First-principles data

Formula & Symmetry & Method & Remark & Net moment [μB/atom] & measured \\
\hline
Zr2Ni3Be14 & R-3m & r²SCAN & - & 0.00 & - \\
B2 HfPt & - & r²SCAN & - & 0.00 & - \\
Ba$_4$CrO$_5$ & Cmcm, orthorhombic & r²SCAN+U+rVV10 & - & 0.00 & - \\
CsBa$_2$Cr$_2$F$_{11}$ & I4/mmm, tetragonal & GGA-PBE & - & 0.00 & - \\
Ga$_3$IrSe$_3$ & Cm, monoclinic & r²SCAN+rVV10 & - & 0.00 & - \\
CaSc$_2$SnO$_6$ & P$\bar{1}$, triclinic & GGA-PBE & - & 0.00 & - \\
Co2Fe3O6 & C2/m & r²SCAN & - & 0.00 & - \\
La$_3$Au$_3$Bi$_4$ & I$\bar{4}$3d, cubic & GGA-PBE & - & 0.00 & - \\
SrEuMgH$_6$ & P3m1, trigonal & r²SCAN+rVV10 & - & 0.78 & - \\
RuP$_4$ & C222$_1$, orthorhombic & r²SCAN+rVV10 & - & 0.00 & - \\
Sn(TeO3)2 & P-3 & GGA-PBE & - & 0.00 & - \\
MnFeB$_2$ & P2$_1$/m, monoclinic & GGA-PBE & - & 0.80 & MnFeB2 (alloy, Pnma): saturation moment per atom 0.6816 μB (magnetometry) \\
Na6CaSeS3 & P63mc & r²SCAN & - & 0.00 & - \\
V$_4$O$_4$Cl & Pmmn, orthorhombic & r²SCAN+rVV10 & - & 0.00 & - \\
BaGeN$_2$ & Cmce, orthorhombic & GGA-PBE & - & 0.00 & - \\
Co$_3$MnSe$_8$ & R$\bar{3}$, rhombohedral & r²SCAN & - & 0.67 & - \\
PdGeS$_3$ & C2/m, monoclinic & r²SCAN+rVV10 & - & 0.00 & - \\
K$_2$CrBr$_4$ & C2/m, monoclinic & r²SCAN+rVV10 & - & 0.00 & - \\
cesium indium iodide CsInI₂ & P4/nmm & HSE & - & 0.00 & - \\
Hf$_3$Pt$_2$Ge$_3$ & Cmcm, orthorhombic & r²SCAN & - & 0.00 & - \\
La$_2$S$_3$ & Cmc2$_1$, orthorhombic & r²SCAN+rVV10 & - & 0.00 & - \\
C11b Zr$_2$Cu & - & r²SCAN & - & 0.00 & - \\
NaFe5O8 & F-43m & r²SCAN+U & - & 1.07 & - \\
HgPt$_2$I$_6$ & Pc, monoclinic & r²SCAN+rVV10 & - & 0.00 & - \\
LuBiO$_3$ & Pna2$_1$, orthorhombic & r²SCAN & - & 0.00 & - \\
Y$_2$Ti$_2$O$_5$S$_2$ & I4/mmm, tetragonal & GGA-PBE & - & 0.00 & - \\
EuCuO2 & R-3m & GGA-PBE & - & 1.50 & - \\
Ca$_2$YMoO$_6$ & P2$_1$/c, monoclinic & r²SCAN+U & the magnetic order is undecided & 0.10 & - \\
elpasolite Cs$_2$KCuF$_6$ & - & r²SCAN & - & 0.00 & - \\
MnCoBe$_4$ & P6$_3$mc, hexagonal & r²SCAN & - & 0.67 & - \\
Mg3PN & Pm-3m & r²SCAN & - & 0.00 & - \\
GeP$_2$H$_2$ & Fdd2, orthorhombic & r²SCAN & - & 0.00 & - \\